PBE+D3(BJ) run on CuAu-ordered Ga2SbAs (space group P-4m2) finished: V/N = 26 A^3/atom
PBE+D3(BJ) run on LaI2 (lanthanum diiodide) (space group I4/mmm) finished: V/N = 35 A^3/atom [expt.: volume 35.81 Å³/atom (diffraction)]
LDA run on Ti6SnSb (space group P-6m2), pressure: 7.5 GPa finished: V/N = 16 A^3/atom
r2SCAN run on FeB4 (space group Pnnm), at 5 GPa finished: V/N = 7 A^3/atom [expt.: FeB4 (Pnnm) at ambient pressure: volume 7.28 Å³/atom (diffraction)]
LDA run on NiFe (space group Pm-3m) finished: V/N = 11 A^3/atom [expt.: NiFe (P4/mmm): volume 11.49 Å³/atom (diffraction)]
PBEsol run on ZrSi2 (space group Fddd), -3% biaxial strain in the (001) plane finished: V/N = 15 A^3/atom [expt.: unstrained ZrSi2 (Cmcm): volume 16.71 Å³/atom (diffraction)]
SevenNet-0 (machine-learned potential) run on AgPt3Au2 (space group C2), +0.8% (001) biaxial strain finished: V/N = 17 A^3/atom
SevenNet-0 (machine-learned potential) run on Sr3Hf2NbO9 (space group P-3m1) finished: V/N = 14 A^3/atom